Calculated properties

HSEsol gives BeZn2CdSe4 (P-42m, no. 111) a theoretical band gap of 2.3 eV.

HSE06 gives HgMg4Se4Te (Imm2) a theoretical band gap of 2.1 eV.

HSE06 gives Sr2TiRuO6 (I4/m, no. 87) (pressure: 5 GPa) a theoretical band gap of 0.0 eV.

r2SCAN0 predicts that Ag2O3 (Fdd2) has a theoretical band gap of 2.9 eV.

HSE06 predicts that Al3BP4 (P-4m2, no. 115) has a theoretical band gap of 1.7 eV.

HSE06 gives SrAgSCl (P4/nmm) (+1.2% uniaxial strain along [001]) a theoretical band gap of 2.1 eV.

Measurements on CsCdCl3 (P63/mmc) find an optical gap of 4.75 eV (optical absorption). evGW0@r2SCAN gives cubic cesium cadmium chloride (Pm-3m, no. 221) a theoretical band gap of 4.2 eV.

HSE06 gives cobalt monosilicide (Pnma, no. 62) (+1.2% (001) biaxial strain) a theoretical band gap of 0.0 eV.

GW (G0W0@PBEsol) gives AgGaSTe (I212121, no. 24) a theoretical band gap of 1.3 eV.

r2SCAN0 gives BaCo2F6 (P-31m, no. 162) (under uniaxial strain of +0.8% in the [11-20] direction) a theoretical band gap of 6.4 eV.

In experiments on unstrained BeSe (F-43m), the band gap is 4.2 eV. HSE06 predicts that zinc-blende BeSe (F-43m) (+1% biaxial strain in the (001) plane, other dimensions held) has a theoretical band gap of 3.5 eV.

HSE06 gives CaO2 (Cmcm) a theoretical band gap of 4.5 eV.